Calculated properties

crystal & symmetry & system & functional & remark & result & experiment \\
\hline
Zr$_{5}$Ru$_{3}$ & P4/mmm, No. 123 & - & hybrid DFT (HSE06) & without LO-TO splitting & highest phonon wavenumber at q = 0 (without LO–TO splitting) 263 cm-1 & - \\
LaCaAuAg & F-43m, No. 216 & - & r2SCAN+SOC & - & heat of formation -0.6 eV/atom & - \\
BaRhZn$_{2}$ & R3m, No. 160 & - & DFT (PBEsol) & - & min. optical phonon freq. at Γ (imag. as negative) 41.66 cm-1; phonon resistivity ρ$_{ph}$ perpendicular to c at room temperature 31.60 μΩ·cm; c-axis electron-phonon resistivity at room temperature 100.7 μΩ·cm; electron-phonon coupling strength λ 0.454; electron mean free path λ (300 K) 5.714 nm & - \\
Pb$_{3}$As$_{4}$ & P-43m, No. 215 & - & DFT (PBEsol) & - & Poisson's ratio (Voigt–Reuss–Hill average) 0.297; aggregate compressional wave velocity V$_{P}$ 2.460 km/s; transverse sound velocity v$_{t}$ of the polycrystalline aggregate 1.322 km/s; Debye temperature from elastic constants 143.7 K & - \\
Sr4Ga2Al & R-3m & - & SevenNet-0 (machine-learned potential) & - & elastic constant C$_{11}$ 30.80 GPa; elastic constant C$_{12}$ 25.36 GPa; elastic constant C$_{13}$ 13.89 GPa; elastic constant C$_{33}$ 35.29 GPa; elastic constant C$_{44}$ 8.28 GPa & - \\
NaCaLaCl$_{6}$ & P3, No. 143 & - & PET-MAD-S 1.6 (machine-learned potential) & - & Hill shear modulus 19.24 GPa; isotropic Young's modulus in the Voigt–Reuss–Hill (VRH) scheme 49.99 GPa; elastic constant C$_{11}$ 61.96 GPa; elastic constant C$_{12}$ 25.95 GPa; elastic constant C$_{13}$ 33.74 GPa; elastic constant C$_{33}$ 63.72 GPa & - \\
BiNbO$_{4}$ & Cmc2$_{1}$, No. 36 & under uniaxial strain of +2.25% in the [010] direction & rVV10 & - & volume 14 Å³/atom & unstrained BiNbO4 (P-1): volume = 13.55 Å³/atom (diffraction) \\
Bi$_{3}$InS$_{6}$ & R3m, No. 160 & - & rVV10 & - & volume 26 Å³/atom & - \\
tetragonal PbTiO$_{3}$ & - & -1% equibiaxial strain in (110) & PET-MAD-S 1.6+D3(BJ) (machine-learned potential) & doubtful: it relaxed to a cell whose proportions differ from the given one's by over 8% & volume 12 Å³/atom & unstrained PbTiO3 (P4mm): volume = 12.66 Å³/atom (90 K, diffraction) \\
ilmenite-type ZnSnO$_{3}$ & R-3, No. 148 & - & DFT (PBEsol) & - & heat of formation -1.6 eV/atom & - \\
Al$_{2}$Se$_{3}$ & Cc, No. 9 & -1% equibiaxial strain in (001) & hybrid DFT (HSE06) & - & calculated band gap 2.9 eV & unstrained Al2Se3 (Cc): band gap = 3.1 eV \\
Nb2Se & P4/nmm & - & SCAN+rVV10 & - & N(E) within ~0.2 eV of E$_{F}$ 0.568 states/eV per atom & - \\